Task: estimate the PBE result for ordered SrHf0.5Ti0.5O3 (I4/m, No. 87) (+3.6% (001) biaxial strain).
Answer: CBM effective mass 0.76 m0

Task: estimate the PBE+U result for Li2CdMn3O8 (R-3m) (+3% biaxial strain in the (11-20) plane).
Answer: largest atomic spin magnetic moment 3.163 Bohr magnetons

Q: What does HSE06@PBE give for Hf1 O4 Si1 (I4_1md, No. 109) (pressure: 10 GPa)?
A: The theoretical minimum direct band gap is 5.386 eV.

Task: estimate the SevenNet-0 (machine-learned potential) result for Co3 Ge1 Ni1 Si1 (Pm, No. 6).
Answer: heat of formation -0.37 eV/atom

Task: estimate the MACE-MPA-0 (machine-learned potential) result for ZnVO2S (P4/mmm) (remark: without LO-TO splitting).
Answer: maximum zone-center phonon frequency (no LO-TO splitting) 533 cm-1

Q: What does PET-OMAD-S (machine-learned potential) give for Al1 Sn1 Zr4 (P-6m2, No. 187)?
A: The volume per atom is 20.7 Å³/atom.

Q: What does MACE-MPA-0 (machine-learned potential) give for CaSrSn2O6 (P4/mmm) (remark: without LO-TO splitting)?
A: The maximum zone-center phonon frequency (no LO-TO splitting) is 752 cm-1.

Task: estimate the PET-OMat-S (machine-learned potential) result for Co1 Ir1 Ru1 (I4mm, No. 107).
Answer: B_0 247 GPa

Task: estimate the PBE result for AlB2-type MgB2 (P6/mmm) (+4.5% uniaxial strain along [1-100], other dimensions held).
Answer: lowest q = 0 optical phonon frequency ν_opt (minus sign if imaginary) 305.7 cm-1

Q: What does PBEsol give for Co1 Pd3 Si4 (Pm, No. 6) (-1.2% (001) biaxial strain)?
A: The volume per atom is 13.5 Å³/atom.

Q: What does PBE give for Fe2Pt2Cu3 (I4/mmm)?
A: The magnetic moment per atom is 0.87 μB per atom.

Task: estimate the PBE result for Ni1 Pt1 Si2 (Pmc2_1, No. 26) (-4.5% axial strain in the [001] direction).
Answer: volume per atom 13.6 Å³/atom

Q: What does PBEsol give for Cr1 Hf1 N4 Ti2 (Pmmm, No. 47) (-2% (001) biaxial strain)?
A: The density of electronic states g(E) within roughly 0.2 eV on either side of the Fermi level is 0.370 states/eV per atom, the degree of spin polarisation around E_F is -4.12 %, the largest atomic spin magnetic moment is 1.702 Bohr magnetons, the E_strain is 15.07 meV per atom and the average of the two in-plane principal stresses (tension taken as positive) is -12.54 GPa.

Task: estimate the PBE result for Ni1 Pt1 (R-3m, No. 166) (constrained to the PtCu lattice).
Answer: magnetic moment per atom 0.49 μB per atom
In experiments on unstrained Ni1 Pt1 (disordered, Fm-3m), the saturation moment per atom is 0.25 μB (disordered, vibrating sample magnetometer).

Task: estimate the PBEsol result for GaSc5N6 (P-6m2) (+1.5% uniaxial strain along [0001]).
Answer: volume per atom 12.9 Å³/atom

Task: estimate the PBE+rVV10L result for ordered Ga0.5Al0.5BN2 (Pmm2, No. 25).
Answer: theoretical minimum direct band gap 2.429 eV

Task: estimate the SevenNet-l3i5+D3(BJ) (machine-learned potential) result for O3 Si1 Zn1 (Cm, No. 8).
Answer: lowest q = 0 optical phonon frequency ν_opt (minus sign if imaginary) 44.69 cm-1

Task: estimate the r2SCAN result for H1 Li1 O1 (P4/nmm, No. 129) (under biaxial strain of +2% in the (001) plane, other dimensions fixed).
Answer: CBM effective mass 0.65 m0

Task: estimate the MACE-MPA-0+D3(BJ) (machine-learned potential) result for MgZnCl4 (P2/m).
Answer: volume per atom 21.9 Å³/atom

Task: estimate the PBE result for Ag5 Sr2 Zn5 (P6mm, No. 183) (+1% (0001) biaxial strain).
Answer: ε_⊥ (normal to the (0001) plane) -0.698 %

Task: estimate the PET-OMAD-S (machine-learned potential) result for 2H-SiC (+2% (0001) biaxial strain).
Answer: volume per atom 10.7 Å³/atom
In the lab, unstrained SiC (P63mc) shows a volume of 10.34 Å³/atom (diffraction).

Q: What does PBEsol give for Co1 Cu1 Ni1 (I4mm, No. 107) (+1% (100) biaxial strain)?
A: The density of electronic states g(E) within roughly 0.2 eV on either side of the Fermi level is 0.894 states/eV per atom, the avg. Fermi velocity v_F is 3.164 10⁵ m/s, the degree of spin polarisation around E_F is -64.76 %, the largest atomic spin magnetic moment is 1.642 Bohr magnetons, the E_strain is 2.529 meV per atom and the average of the two in-plane principal stresses (tension taken as positive) is 3.856 GPa.

Q: What does PBEsol give for CuBS2 (I-42d) (+2.4% biaxial strain in the (001) plane, other dimensions held)?
A: The total (electronic + ionic) dielectric constant is 9.9.

Task: estimate the PBE result for tetragonal LaOCl.
Answer: c33 77.43 GPa, c44 27.46 GPa, Poisson's ratio (Voigt–Reuss–Hill average) 0.294, v_L (polycrystal) 4.574 km s⁻¹, isotropic aggregate V_S 2.472 km s⁻¹ and Debye temperature derived from elastic moduli 303.3 K